Simulation summary

| Crystal | Symmetry | System | Theory | Result | expt. |
|---|---|---|---|---|---|
| hexagonal WMoSe₄ | P6̄m2 | biaxial ε_∥ = +1.5%, (0001) plane | PET-OMat-S+D3(BJ) (machine-learned potential) | volume 20.3 Å³/atom | - |
| trigonal In₂AlAs₂Sb | P3m1 | pressure: 6 GPa | DFT-PBEsol | volume 25.9 Å³/atom | - |
| rock-salt ZrN | Fm3̄m | [001] axis strained uniaxially by +1.5% | DFT (LDA) | density of states within about 0.2 eV of the Fermi level 0.332 states/eV per atom; mean Fermi velocity 10.15 10⁵ m/s | - |
| monoclinic MnFeGe₂ | P2₁ | [100] axis strained uniaxially by +1.6% | DFT-PBE | volume 13.2 Å³/atom | - |
| rhombohedral CdCl₂ | R3̄m | - | HSE06@PBE | computed band gap 4.72 eV | band gap = 6.4 eV (single crystal, near-normal-incidence reflectance) |
| RhNiCuAl3 | Cmcm | - | DFT-PBEsol | energy of formation -0.48 eV/atom | - |
| 1T-TiSe₂ | - | pressure: 2 GPa | vdW-DF-C09 | computed band gap 0.00 eV | TiSe2 (1T, normal state (1x1x1), P-3m1) at ambient pressure: band gap = 0.08 eV (300 K, ARPES) |
| spinel Ni₃S₄ | - | biaxial ε_∥ = -2.4%, (001) plane | DFT-PBEsol | volume 14.1 Å³/atom | unstrained Ni3S4 (Fd-3m): volume = 16.05 Å³/atom (diffraction) |